DFT results

Formula & Symmetry & Case & Functional & Frequency of the lowest Γ-point optical mode (negative values denote imaginary frequencies) [1/cm] & Lattice thermal conductivity at 300 K, averaged over x, y and z [W/(m K)] & Phonon thermal conductivity κ_ph in the plane normal to c at 300 K [W/(m K)] & Lattice thermal conductivity in the c direction at 300 K [W/(m K)] & Isotropic average of the lattice thermal conductivity tensor at 300 K in the absence of isotopic disorder [W/(m K)] & lab value \\
\hline
hafnium(IV) silicate & I41/amd & (100) plane strained biaxially by -1% & PBEsol & 122.3 & 20.83 & 20.54 & 21.41 & 20.96 & unstrained HfSiO4 (I41/amd): thermal conductivity 11 W/(m K) (polycrystal, 295 K), thermal conductivity 13.3 W/(m K) (polycrystal, 97.6% dense, 303 K, laser flash and hot disk) \\